DFT results

When InGaAl2N4 (I-4, tetragonal) is calculated with PBE0@PBE, the calculated band gap is 3.92 eV.
We ran GW (G₀W₀@PBE) on zinc blende GaAs (F-43m, cubic) and found that its calculated band gap is 1.29 eV. In experiments on it, the band gap is 1.5 eV (0 K).
We ran PBEsol on LiIrGa2 (Fm-3m, cubic) (at 9 GPa) and found that its calculated band gap is 0.00 eV. As measured, LiIrGa2 (Fm-3m) at ambient pressure has a band gap of 0 eV (a metal, no gap).
When KO3Br (R3m, rhombohedral) (biaxially strained by +2.4% in the (0001) plane) is calculated with HSE06 (remark: doubtful: the step to a band edge, which was taken from another method's bands, may not hold here), the calculated band gap is 5.26 eV.
We ran r2SCAN on NaAu (Fd-3m) and found that its calculated band gap is 0.00 eV.
When W7Nb (Pm-3) is calculated with PBE, the calculated band gap is 0.00 eV.
When rock salt SrS (Fm-3m, cubic) (shear strain of +3% between the [001] and [110] directions) is calculated with r2SCANh, the calculated band gap is 3.37 eV. As measured, unstrained SrS (Fm-3m) has a band gap of 4.1 eV (298 K).
We ran PBEsol on B1 ZrC (biaxially strained by +0.75% in the (001) plane) and found that its calculated band gap is 0.00 eV.
When 2H-SiC (P63mc) (-0.75% biaxial strain in the (10-10) plane) is calculated with PBE, the calculated band gap is 2.25 eV. When unstrained SiC (2H, P63mc) is measured, the band gap is 3.33 eV (indirect).
When InGaN2 (P-4m2, tetragonal) (uniaxial [001] strain of +1.2%) is calculated with PW91, the calculated band gap is 0.16 eV. Experimentally, In0.5Ga0.5N (alloy, wurtzite, P63mc) has a band gap of 1.75 eV (film, 295 K, optical absorption).
When alpha-Sn (Fd-3m, cubic) (+2.25% biaxial strain in (110), no Poisson relaxation) is calculated with PBE, the calculated band gap is 0.00 eV. In the lab, unstrained Sn (Fd-3m) shows a band gap of 0 eV (at an unstated temperature).
We ran HSE06 on zinc blende ZnS (F-43m, cubic) (biaxially strained by +2% in the (001) plane) and found that its calculated band gap is 3.32 eV. In experiments on unstrained ZnS (cubic, F-43m), the band gap is 3.8 eV (single crystal).
When Os (P6_3/mmc, hexagonal) (shear strain of +2.25% between the [0001] and [1-100] directions) is calculated with LDA, the calculated band gap is 0.00 eV. When unstrained Os (P63/mmc) is measured, the band gap is 0 eV (a metal, no gap).
When zinc-blende CdS (F-43m) (+1.2% uniaxial strain along [111]) is calculated with HSE06@PBE, the calculated band gap is 1.99 eV. Experimentally, unstrained CdS (cubic, F-43m) has a band gap of 2.5 eV (298 K).
We ran HSE06 on wurtzite CdSe and found that its calculated band gap is 1.57 eV. When it is measured, the band gap is 1.7 eV (hexagonal).
We ran LDA on CsCl-type MgPd (Pm-3m, cubic) (+2% biaxial strain in (001), no Poisson relaxation) and found that its calculated band gap is 0.00 eV.
When TiSiC2 (P3m1, trigonal) (uniaxial [11-20] strain of +2.25%) is calculated with PBEsol, the calculated band gap is 1.07 eV.
We ran PW91 on zinc-blende InP (F-43m) and found that its calculated band gap is 0.42 eV. Experimentally, it has a band gap of 1.35 eV (300 K).
We ran HSE06@PBE on Ba4Se3O (Pm-3m, cubic) and found that its calculated band gap is 2.70 eV.
We ran HSE06@PBE on BeZn2S2Se (P3m1, trigonal) (biaxially strained by -1.5% in the (0001) plane) and found that its calculated band gap is 3.05 eV.
We ran r2SCAN on Ge2Sn (I4_1/amd, tetragonal) and found that its calculated band gap is 0.00 eV.
We ran WC on sudburyite (PdSb) (P63/mmc) and found that its calculated band gap is 0.00 eV. Measurements on it find a band gap of 0 eV (B8_1, a metal, no gap).
We ran HSE06@PBE on GeSi3 (P3m1, trigonal) (biaxially strained by -1% in the (0001) plane) and found that its calculated band gap is 0.94 eV.
When Al3GaAs4 (P-43m, cubic) is calculated with HSE06, the calculated band gap is 1.92 eV. When Ga0.25Al0.75As (alloy, F-43m) is measured, the band gap is 2.0 eV (300 K, indirect, Schottky barrier photoresponse).